Ti2TaNbRu2Al10 (I4/mmm, no. 139) | DFT (LDA) (remark: doubtful: it includes the strain energy of another functional's geometry) | energy of formation -0.32 eV per atom
rock-salt NpSe | PET-OMat-S (machine-learned potential) | bulk modulus 70 GPa [observed: bulk modulus = 60 GPa]